Ba₂Cu₃O₆ in P4₂2₁2
functional: r2SCAN
shear modulus μ: 19 GPa
elastic modulus (E): 52 GPa

Zr4Tc7Ge6 in Im-3m
functional: r2SCAN
incompressibility: 195 GPa

Sc₇PtSb₃Te₃ in R3
functional: r2SCAN
ΔE_f: -1.20 eV atom⁻¹

RbCuPtS₃ in P3̄1m
functional: HSE06
computed smallest valence-to-conduction band separation at the same k-point: 2.04 eV
computed band gap in the presence of spin-orbit coupling: 1.58 eV

chalcopyrite lithium gallium ditelluride
functional: r2SCAN
computed smallest valence-to-conduction band separation at the same k-point: 2.19 eV
observed: band gap = 2.41 eV

In₂Se₂S in R3̄m
functional: r2SCAN+rVV10
ΔE_f: -0.67 eV atom⁻¹

(010)-oriented ordered In₀.₅Ga₁.₅O₃ surface in Cm
functional: band alignment in G0W0 (on r2SCAN's bands)
G0W0 ionization potential: 8.58 eV
electron affinity χ of the lowest-energy surface from G_0W_0: 4.67 eV

(0001)-oriented Ti₈P₉ surface in P3̄m1, slab: large
functional: the study of adsorption in BEEF-vdW (on RPBE's structures)
σ_BEEF-vdW(ΔE_ads(O)): 0.11 eV
standard deviation σ_BEEF of the binding energy of adsorbed CH₃: 0.12 eV
σ_BEEF-vdW(ΔE_ads(O) − ΔE_ads(CH₃)): 0.17 eV

GaAsSe in Pnma
functional: r2SCAN
magnetization M: 0.00 Bohr magnetons per atom

NaInGe₂O₆ pyroxene
functional: HSE06
average volume per atom: 12.7 A^3/atom
observed: volume = 12.54 Å³/atom (293 K, diffraction)

(001)-oriented LiCu₃ surface in Pmmn
functional: r2SCAN
remark: on (001), with the saddle 0.09 eV below the gas
r2SCAN activation energy for CO₂ dissociation from the gas phase: 0.00 eV

GdMnBi₂ in P4/nmm
functional: r2SCAN
magnetization M: 0.00 Bohr magnetons per atom

BaGa₂Si₄Te₁₂ in I422
functional: PBEsol
ΔE_f: -0.27 eV atom⁻¹

Lu₂Ge₂O₇ (lutetium digermanate) in P4₁2₁2, copper interstitial defect
functional: the study of a defect (r2SCAN, against HSE06's band edges)
E_f(defect) at E_F = (E_V + E_C)/2 for the most favorable chemical potentials: 1.68 eV
E_f(Cu_i) at E_F = E_VBM + E_g/2 with μ_Cu at its elemental value: 1.68 eV

In2Si5N8 in Pmn21
functional: r2SCAN
magnetization M: 0.00 Bohr magnetons per atom

Sn(PO₄)F in C2/c
functional: r2SCAN
magnetization M: 0.00 Bohr magnetons per atom